Relaxed structures from a DFT study of Pt on Pb's site in Pb2ZrTiO6 (R3m)

They can include metastable forms and reference structures, such as a clean host or a free molecule. Learned potentials proposed many of the starting structures, and made any amorphous part.

A periodic cell (36 O, 11 Pb, 1 Pt, 6 Ti and 6 Zr atoms, charge +4, net moment 2 μB), relaxed in DD-RSH-CAM with forces of up to 0.12 eV/Å left:
60
Lattice="5.7339 -6.621 -4.7477 -2.867 8.2762 -4.7477 5.7339 6.621 4.7477" pbc="T T T"
O 4.031 2.362 -7.814
Ti 2.697 1.723 -6.132
O 4.511 0.87 -5.636
O 1.519 5.882 -5.473
O 5.63 -1.64 -5.345
O 4.337 5.755 -5.325
O 7.141 5.796 -5.276
O 2.849 3.187 -5.085
Pb 5.607 3.296 -4.821
Pb -0.035 3.48 -4.71
Pt -1.598 7.435 -4.187
Zr 8.483 4.725 -3.971
Zr 2.935 5.09 -3.952
Zr 5.705 0.028 -3.892
O 4.105 -0.809 -2.963
O 1.081 4.807 -2.962
O 8.615 6.702 -2.965
O 7.104 -0.968 -2.866
O 5.692 1.757 -2.925
O 0.213 1.908 -2.887
O 6.963 4.115 -2.856
O 3.074 6.776 -2.869
O 1.098 8.631 -2.854
O 4.11 9.178 -2.888
O 4.234 4.061 -2.807
O 7.142 8.978 -2.582
Pb 6.01 -3.055 -2.55
Pb 2.821 1.778 -2.485
Pb 5.688 6.484 -2.398
Pb 8.521 1.65 -2.348
Pb 0.361 6.664 -2.219
Ti 3.034 -1.715 -1.715
Ti 5.728 3.324 -1.503
Ti 3.06 8.269 -1.534
Ti 8.751 -1.632 -1.443
Ti -0.117 3.271 -1.413
O 2.632 -0.076 -0.615
O 7.136 2.503 -0.602
O 1.49 2.659 -0.606
O 1.581 7.245 -0.567
O 4.406 7.534 -0.565
O 2.78 9.853 -0.581
O 8.458 -0.007 -0.503
O 4.356 2.36 -0.517
O 10.037 2.457 -0.492
O 5.671 4.938 -0.549
O 4.321 12.408 -0.503
O 7.319 7.278 -0.446
Pb 5.934 0.089 -0.115
Pb 8.492 4.933 -0.148
Pb 2.878 5.037 -0.027
Zr 2.931 1.764 0.751
Zr 8.743 1.565 0.95
Zr 5.734 6.707 0.973
O 7.128 5.601 1.838
O 2.845 3.348 1.914
O 8.522 3.383 1.884
O 4.166 5.796 1.916
O 4.218 10.582 1.904
Pb 5.921 3.516 2.17

A periodic cell (36 O, 11 Pb, 1 Pt, 6 Ti and 6 Zr atoms, charge +3, net moment 1 μB), relaxed in DD-RSH-CAM with forces of up to 0.17 eV/Å left:
60
Lattice="5.7339 -6.621 -4.7477 -2.867 8.2762 -4.7477 5.7339 6.621 4.7477" pbc="T T T"
O 4.063 2.44 -7.726
Ti 2.759 1.767 -6.239
O 4.511 0.823 -5.565
O 1.511 5.88 -5.46
O 5.621 -1.652 -5.34
O 4.347 5.723 -5.33
O 7.138 5.787 -5.307
O 2.848 3.209 -5.165
Pb 5.61 3.297 -4.802
Pb -0.033 3.469 -4.731
Pt -1.565 7.426 -4.145
Zr 8.488 4.756 -3.964
Zr 5.719 0.008 -3.87
Zr 2.937 5.1 -3.938
O 8.634 6.687 -2.957
O 7.139 -0.983 -2.864
O 4.115 -0.826 -2.944
O 5.727 1.736 -2.904
O 0.213 1.912 -2.903
O 6.961 4.116 -2.866
O 1.08 4.815 -2.949
O 3.111 6.76 -2.867
O 1.202 8.619 -2.869
O 4.084 9.191 -2.898
O 4.2 3.994 -2.814
O 7.064 8.962 -2.586
Pb 5.987 -3.11 -2.534
Pb 8.506 1.68 -2.366
Pb 2.861 1.806 -2.448
Pb 5.767 6.583 -2.399
Pb 0.316 6.67 -2.201
Ti 3.014 -1.759 -1.725
Ti 8.721 -1.615 -1.45
Ti 5.702 3.315 -1.471
Ti 3.04 8.281 -1.547
Ti -0.114 3.272 -1.427
O 2.634 -0.096 -0.577
O 7.131 2.501 -0.599
O 1.5 2.671 -0.633
O 1.582 7.232 -0.576
O 4.422 7.568 -0.577
O 2.761 9.854 -0.578
O 8.461 -0.014 -0.513
O 4.336 2.342 -0.508
O 10.04 2.447 -0.51
O 5.653 4.934 -0.545
O 7.339 7.273 -0.51
O 4.316 12.386 -0.527
Pb 8.513 5.047 -0.176
Pb 5.838 0.129 -0.075
Pb 2.889 4.999 -0.027
Zr 2.82 1.697 0.84
Zr 8.716 1.578 0.915
Zr 5.758 6.713 0.947
O 7.148 5.611 1.832
O 2.857 3.343 1.897
O 8.544 3.379 1.894
O 4.191 5.793 1.903
O 4.212 10.569 1.897
Pb 5.849 3.536 2.19

A periodic cell (36 O, 11 Pb, 1 Pt, 6 Ti and 6 Zr atoms, charge +2), relaxed in DD-RSH-CAM with forces of up to 0.10 eV/Å left:
60
Lattice="5.7339 -6.621 -4.7477 -2.867 8.2762 -4.7477 5.7339 6.621 4.7477" pbc="T T T"
O 4.276 2.377 -7.547
Ti 2.829 1.69 -6.189
O 5.681 -1.57 -5.485
O 1.462 5.769 -5.436
O 4.314 5.804 -5.351
O 2.858 3.284 -5.265
O 7.156 5.796 -5.316
O 4.179 0.91 -5.171
Pb 5.666 3.213 -4.808
Zr 2.976 4.961 -4.02
Pt -1.327 7.379 -3.954
Zr 5.628 0.043 -3.929
Zr 8.519 4.901 -3.861
O 7.145 -0.938 -2.952
O 1.225 4.344 -2.978
O 4.177 -0.928 -2.906
O 5.806 1.738 -2.912
O 0.12 1.808 -2.865
O 4.338 4.051 -2.881
O 2.602 6.704 -2.926
O 4.236 8.933 -2.897
O 1.581 9.182 -2.906
O 7.067 4.081 -2.814
O 8.709 6.648 -2.771
O 7.122 8.951 -2.696
Pb 5.978 -3.09 -2.562
Pb 2.716 1.69 -2.396
Pb 8.375 1.732 -2.408
Pb 0.532 6.32 -2.37
Pb 5.761 6.833 -2.411
Ti 3.014 -1.787 -1.685
Ti 2.923 8.411 -1.575
Ti -0.104 3.195 -1.507
Ti 5.675 3.366 -1.488
Ti 8.701 -1.586 -1.448
O 1.323 7.447 -0.715
O 8.509 0.009 -0.572
O 4.279 2.441 -0.596
O 7.089 2.452 -0.576
O 1.432 2.615 -0.608
O 7.165 7.338 -0.556
O 4.255 7.455 -0.599
O 2.866 9.915 -0.567
O 2.828 -0.069 -0.507
O 10.016 2.53 -0.513
O 5.7 4.912 -0.498
O 4.376 12.426 -0.458
Pb 8.419 5.065 -0.152
Pb 5.786 0.184 -0.091
Pb 2.858 5.003 0.012
Pb 5.672 10.03 -0.034
Zr 8.745 1.603 0.885
Zr 2.92 1.71 0.869
Zr 5.688 6.668 0.9
O 7.173 5.703 1.845
O 4.286 10.579 1.844
O 2.82 3.416 1.867
O 8.489 3.356 1.919
O 4.188 5.713 1.886
Pb 5.731 3.535 2.256

A periodic cell (36 O, 11 Pb, 1 Pt, 6 Ti and 6 Zr atoms), relaxed in DD-RSH-CAM with forces of up to 0.11 eV/Å left:
60
Lattice="5.7339 -6.621 -4.7477 -2.867 8.2762 -4.7477 5.7339 6.621 4.7477" pbc="T T T"
O 4.125 2.473 -7.662
Ti 2.853 1.694 -6.224
O 4.287 5.782 -5.355
O 5.791 -1.686 -5.3
O 4.317 0.846 -5.335
O 2.919 3.289 -5.309
O 7.081 5.713 -5.327
O 1.367 5.811 -5.309
Pb 5.722 3.303 -4.769
Pb 0.016 3.355 -4.732
Pt -1.637 7.545 -4.212
Zr 5.659 0.017 -3.9
Zr 8.567 4.94 -3.893
Zr 2.94 4.988 -3.903
O 4.172 -0.893 -2.874
O 7.183 -0.913 -2.9
O 5.82 1.725 -2.878
O 4.407 4.044 -2.892
O 7.129 4.038 -2.87
O 1.405 4.106 -2.918
O 2.886 6.706 -2.868
O 8.536 6.73 -2.885
O 1.471 9.023 -2.871
O 4.205 9.052 -2.923
O 7.078 9.011 -2.642
Pb 5.984 -3.264 -2.5
Pb 2.622 1.745 -2.46
Pb 8.351 1.712 -2.421
Pb 0.326 6.483 -2.392
Pb 5.8 6.835 -2.431
Ti 2.993 -1.723 -1.648
Ti 8.658 -1.614 -1.466
Ti -0.075 3.271 -1.458
Ti 5.668 3.341 -1.483
Ti 2.902 8.329 -1.497
O 2.71 0.002 -0.645
O 7.129 2.479 -0.583
O 1.46 2.587 -0.609
O 5.752 4.937 -0.562
O 4.363 7.518 -0.593
O 2.903 9.937 -0.583
O 4.229 12.493 -0.604
O 8.491 -0.023 -0.548
O 4.309 2.475 -0.549
O 10.026 2.528 -0.527
O 7.243 7.366 -0.524
O 1.529 7.452 -0.528
Pb 8.402 5.056 -0.122
Pb 5.855 0.092 -0.005
Pb 2.727 4.938 -0.008
Zr 2.894 1.645 0.831
Zr 8.727 1.64 0.888
Zr 5.645 6.634 0.9
O 2.731 3.364 1.846
O 7.177 5.677 1.779
O 8.509 3.393 1.908
O 4.184 5.68 1.892
O 5.82 8.388 1.876
O 4.391 10.724 1.857
Pb 5.793 3.458 2.276

A periodic cell (36 O, 11 Pb, 1 Pt, 6 Ti and 6 Zr atoms, charge +1, net moment 1 μB), relaxed in DD-RSH-CAM with forces of up to 0.19 eV/Å left:
60
Lattice="5.7339 -6.621 -4.7477 -2.867 8.2762 -4.7477 5.7339 6.621 4.7477" pbc="T T T"
O 4.191 2.43 -7.62
Ti 2.849 1.696 -6.215
O 5.736 -1.631 -5.404
O 1.42 5.788 -5.385
O 4.298 5.792 -5.352
O 4.26 0.879 -5.262
O 2.894 3.282 -5.285
O 7.127 5.767 -5.334
Pb 5.662 3.238 -4.782
Pb -0.024 3.393 -4.745
Pt -1.48 7.453 -4.077
Zr 5.659 0.027 -3.92
Zr 8.522 4.909 -3.879
Zr 2.947 4.977 -3.943
O 4.172 -0.902 -2.891
O 7.161 -0.942 -2.918
O 5.794 1.73 -2.901
O 4.36 4.041 -2.881
O 1.292 4.256 -2.935
O 2.73 6.7 -2.894
O 4.217 8.985 -2.905
O 1.525 9.098 -2.891
O 7.084 4.057 -2.836
O 8.609 6.682 -2.84
O 7.098 8.98 -2.668
Pb 5.965 -3.159 -2.52
Pb 2.692 1.702 -2.409
Pb 8.406 1.745 -2.401
Pb 0.429 6.405 -2.369
Pb 5.795 6.843 -2.433
Ti 2.998 -1.757 -1.675
Ti 8.668 -1.592 -1.455
Ti -0.073 3.236 -1.483
Ti 5.675 3.354 -1.483
Ti 2.917 8.368 -1.542
O 2.765 -0.032 -0.578
O 8.507 -0.002 -0.559
O 4.293 2.448 -0.573
O 7.113 2.466 -0.581
O 1.446 2.593 -0.609
O 1.437 7.416 -0.624
O 4.312 7.485 -0.6
O 2.868 9.918 -0.578
O 10.016 2.522 -0.536
O 5.719 4.921 -0.526
O 7.208 7.35 -0.543
O 4.296 12.455 -0.538
Pb 8.432 5.062 -0.137
Pb 5.808 0.132 -0.041
Pb 2.812 4.999 0.004
Zr 8.732 1.623 0.886
Zr 2.907 1.691 0.862
Zr 5.678 6.661 0.893
O 7.179 5.696 1.818
O 4.315 10.636 1.844
O 2.794 3.395 1.863
O 8.51 3.382 1.906
O 4.189 5.707 1.885
O 5.841 8.416 1.877
Pb 5.739 3.516 2.273

A periodic cell (36 O, 12 Pb, 6 Ti and 6 Zr atoms), relaxed in HSE06 with forces of up to 0.13 eV/Å left:
60
Lattice="5.7339 -6.621 -4.7477 -2.867 8.2762 -4.7477 5.7339 6.621 4.7477" pbc="T T T"
O 4.167 2.485 -7.629
Ti 2.931 1.672 -6.241
O 5.754 -1.667 -5.33
O 4.267 0.849 -5.296
O 2.829 3.31 -5.328
O 1.394 5.819 -5.297
O 4.294 5.795 -5.342
O 7.151 5.808 -5.323
Pb 5.837 3.302 -4.76
Pb 0.084 3.36 -4.769
Zr 5.724 -0.001 -3.9
Zr 2.95 4.956 -3.887
Zr 8.643 4.991 -3.874
O 4.186 -0.854 -2.883
O 7.225 -0.904 -2.895
O 5.794 1.735 -2.9
O 4.409 4.055 -2.872
O 7.136 4.051 -2.888
O 1.348 4.166 -2.904
O 2.814 6.702 -2.894
O 8.585 6.729 -2.889
O 1.499 9.021 -2.879
O 4.221 9.031 -2.909
O 7.172 8.995 -2.88
Pb 5.918 -3.275 -2.466
Pb 8.474 1.768 -2.454
Pb 0.245 6.55 -2.499
Pb 5.847 6.815 -2.465
Pb 2.844 1.633 -2.422
Ti 2.924 -1.656 -1.505
Ti 8.641 -1.61 -1.498
Ti -0.01 3.302 -1.494
Ti 5.705 3.356 -1.488
Ti 2.892 8.318 -1.5
O 2.814 0.004 -0.592
O 8.565 -0.015 -0.58
O 1.433 2.502 -0.589
O 4.313 2.465 -0.574
O 7.167 2.477 -0.592
O 10.06 2.477 -0.57
O 5.744 4.932 -0.555
O 1.459 7.447 -0.577
O 7.181 7.423 -0.587
O 4.307 7.468 -0.595
O 2.841 9.923 -0.582
O 4.293 12.426 -0.588
Pb 0.027 0.022 -0.007
Pb 5.797 0.028 -0.025
Pb 2.847 4.963 -0.019
Pb 8.545 5.057 -0.03
Zr 2.899 1.643 0.87
Zr 8.616 1.71 0.863
Zr 5.705 6.667 0.85
O 2.793 3.391 1.849
O 7.2 5.737 1.842
O 8.547 3.423 1.874
O 4.219 5.716 1.866
O 5.808 8.394 1.857
O 4.386 10.688 1.863
Pb 5.812 3.453 2.299

A periodic cell (36 O, 12 Pb, 6 Ti and 6 Zr atoms), relaxed in DD-RSH-CAM with forces of up to 0.18 eV/Å left:
60
Lattice="5.7339 -6.621 -4.7477 -2.867 8.2762 -4.7477 5.7339 6.621 4.7477" pbc="T T T"
O 4.215 2.455 -7.659
Ti 2.905 1.672 -6.255
O 5.745 -1.661 -5.355
O 4.3 0.843 -5.35
O 2.869 3.302 -5.353
O 4.307 5.799 -5.357
O 1.414 5.818 -5.336
O 7.152 5.819 -5.339
Pb 0.04 3.326 -4.753
Pb 5.78 3.336 -4.747
Zr 5.724 0.019 -3.889
Zr 2.905 4.973 -3.894
Zr 8.64 4.984 -3.889
O 4.194 -0.872 -2.905
O 7.209 -0.896 -2.916
O 5.755 1.756 -2.904
O 1.36 4.101 -2.905
O 4.386 4.069 -2.904
O 7.103 4.096 -2.914
O 2.861 6.715 -2.913
O 8.601 6.723 -2.909
O 1.499 9.014 -2.892
O 7.24 9.028 -2.897
O 4.216 9.065 -2.913
Pb 5.916 -3.261 -2.442
Pb 2.847 1.698 -2.408
Pb 8.588 1.718 -2.407
Pb 0.118 6.664 -2.423
Pb 5.82 6.662 -2.42
Ti 2.928 -1.643 -1.507
Ti 8.661 -1.633 -1.509
Ti 0.003 3.335 -1.51
Ti 5.736 3.327 -1.508
Ti 2.899 8.304 -1.507
O 2.836 0.003 -0.611
O 8.567 0.003 -0.609
O 1.42 2.498 -0.609
O 4.31 2.489 -0.601
O 7.154 2.5 -0.607
O 10.039 2.491 -0.602
O 5.741 4.962 -0.613
O 1.458 7.439 -0.605
O 7.192 7.44 -0.6
O 4.306 7.464 -0.61
O 2.878 9.922 -0.606
O 4.307 12.424 -0.607
Pb 0.071 0.016 0.004
Pb 5.813 0.002 -0.002
Pb 2.848 4.999 0
Pb 8.582 4.997 -0.003
Zr 2.918 1.663 0.863
Zr 8.65 1.664 0.868
Zr 5.724 6.638 0.859
O 2.805 3.406 1.847
O 8.537 3.41 1.847
O 4.195 5.743 1.849
O 7.209 5.726 1.83
O 5.753 8.378 1.838
O 4.386 10.686 1.841
Pb 5.905 3.371 2.309
